Calculated properties

[PBE+U] Ba3Rh2MnO9 (P63/mmc, hexagonal): formation energy = -2.20 eV/atom
[LDA] elemental antimony (Sb) (P4/mmm, tetragonal) (remark: doubtful: it includes the strain energy of another functional's geometry): energy relative to the I41/amd structure = -78.40 meV/atom
[LDA] MgZnO2 (Cm, monoclinic), under biaxial strain of -1% in the (010) plane: calculated band gap = 1.81 eV [expt.: Mg0.5Zn0.5O (alloy): band gap 4.5 eV (film)]
[SevenNet-l3i5 (machine-learned potential)] Ba3ZrNb2O9 (P4/mmm, tetragonal) (remark: without LO-TO splitting): highest zone-center phonon = 519 cm-1
[PBEsol] FeWSn2 (P21), +2.4% biaxial strain in the (010) plane, other dimensions held: density of states within about 0.2 eV of the Fermi level = 0.801 states/eV per atom, spin polarisation near the Fermi level = -47.60 %, largest spin moment on one atom = 2.244 μB, energy relative to the unstrained cell = 18.60 meV/atom, mean in-plane stress, positive in tension = 6.332 GPa
[PBE+D3(BJ)] rock-salt SiC (Fm-3m) (remark: doubtful: it includes the strain energy of another functional's geometry): energy relative to the R3m structure = 694.6 meV/atom
[PBE] Ca2Zr2Ni3O8 (I4/mmm, tetragonal), constrained to the Sr2Zr2Ni3O8 lattice: density of states within about 0.4 eV of the Fermi level = 0.463 states/eV per atom
[LDA] Pb2Au (I4/mcm, tetragonal): density = 13.78 g/cm³, mean distance to the nearest neighbour = 2.981 Å, lattice constant a = 7.246 Å, lattice constant c = 5.614 Å, mean distance from the Pb site to its 15 nearest neighbours = 3.481 Å [expt.: a = 7.325, c = 5.655 Å (CuAl2 type)]
[PBE] CuAlCr4S8 (F-43m): largest spin moment on one atom = 2.689 μB [expt.: ordered moment 2.2 μB (for Cr, 2 K, powder neutron diffraction)]
[PBEsol+D3(BJ)] Zn3Pb2SiCl18, 2D form: ionization potential = 7.49 eV
[PBE] CuCoNi2Al4 (Pmmm, orthorhombic), -1% [010] uniaxial strain: density of states within about 0.2 eV of the Fermi level = 0.469 states/eV per atom
[rigid-ion Morse (force field)] CoZnO2 (P-6m2, hexagonal) (remark: doubtful: it relaxed to a cell whose proportions differ from the given one's by over 8%): lowest optical phonon at the zone centre (negative if imaginary) = 177.1 cm⁻¹
[PBEsol] SnSiO4 (C2/c): density = 3.242 g/cm³, mean distance to the nearest neighbour = 1.719 Å, lattice constant a = 5.246 Å, lattice constant b = 16.53 Å, lattice constant c = 5.392 Å, β of the conventional cell = 112.5 °
[PBE] Bi3Fe3S8 (R-3m, rhombohedral): volume = 23.1 Å³/atom
[PBE] copper thiogallate (CuGaS2) (P3m1, trigonal), under biaxial strain of +1% in the (0001) plane: calculated band gap = 0.00 eV [expt.: unstrained CuGaS2 (chalcopyrite, I-42d): band gap 2.4 eV (direct)]
[r2SCAN] Ba2InCoO5 (Imma, orthorhombic): magnetic moment = 0.00 μB/atom
[PBE] W2TiVO8 (Immm), -1.2% biaxial strain in the (001) plane (remark: not the ground state): longest distance from V to its first shell of neighbours = 1.977 Å, strain normal to the (001) plane = 0.405 %
[PBE] HfZr3Si4 (Pmm2, orthorhombic): volume = 18.2 Å³/atom
[r2SCAN] WMo2N3 (P-6m2, hexagonal) (remark: doubtful: it includes the strain energy of another functional's geometry): energy relative to the P-3m1 order = 2.312 meV/atom
[r2SCAN] WRu3O8 (Pmmm, orthorhombic), under biaxial strain of +1% in the (001) plane: lattice constant a = 3.100 Å, lattice constant b = 6.507 Å, lattice constant c = 6.472 Å, density = 7.822 g/cm³, mean distance to the nearest neighbour = 1.961 Å, shortest distance from Ru to its first shell of neighbours = 1.956 Å
[MACE-MPA-0 (machine-learned potential)] AgCoAl (I4mm), +3% biaxial strain in the (001) plane: volume = 14.3 Å³/atom
[PBEsol] In2GaTe2Se (P3m1), -3% biaxial strain in the (0001) plane: volume = 25.5 Å³/atom
[optB86b-vdW] AlB2-type scandium diboride: lowest optical phonon at the zone centre (negative if imaginary) = 419.9 cm⁻¹
[PET-OMAD-S (machine-learned potential)] In3GaAs2Sb2 (P-4m2), +1.5% biaxial strain in the (001) plane: volume = 30.2 Å³/atom